Compound & Space group & Case & expt. & Functional & Result \\
\hline
W5V5Ti2 & P3m1 & - & - & HSE06 hybrid DFT & electronic DOS in a window of about ±0.4 eV centered on the Fermi energy 0.908 states/eV per atom \\
InB4Sb5 & Cm & neutral antimony-site vacancy (next to 2 B), 30-atom cell, chemical potentials of the pure elements & - & DFT (PBEsol) & formation energy 0.59 eV \\
TaB2 & I41/amd & - & TaB2 (phase not stated): band gap 0 eV (metallic, no gap) & N12 & calculated band gap 0.00 eV \\
layered hexagonal MoMgN2 & - & molybdenum-site tellurium, 1 out of 8 & - & DFT (PBEsol) & ΔE_sub 7.78 eV \\
NiPtWMn & Pmmm & - & - & WC & net magnetic moment μ 0.25 μ_B/atom \\
ScLaO3 & P21/m & - & ScLaO3 (Pnma): band gap 6.0 eV (onset of optical conductivity) & HISS+SOC & calculated band gap 6.03 eV \\
WNbTa2C4 & P4mm & - & - & r2SCAN meta-GGA & atomic volume 10.9 A^3/atom \\
ScAuAgGa & F-43m & (110) surface, 9.2 Å film & - & r2SCAN meta-GGA & surface energy 1.04 J m⁻² \\